Simulation summary

r²SCAN predicts that Ba2CaSnSe3S [Pm, No. 6] has a volume of 31.0 Å^3/atom.

Experiment gives GeO2 (P42/mnm) a volume of 9.26 Å³/atom (diffraction). r²SCAN predicts that germanium dioxide (GeO2) [I4/m, No. 87] has a volume of 11.4 Å^3/atom.

HISS gives the yttrium aluminum nitride Y3AlN [Pm-3m, No. 221] a volume of 21.5 Å^3/atom.

PET-OMAD-S (machine-learned potential) gives Cu2ZnSiSe2Te2 [Fmm2, No. 42] a volume of 23.4 Å^3/atom.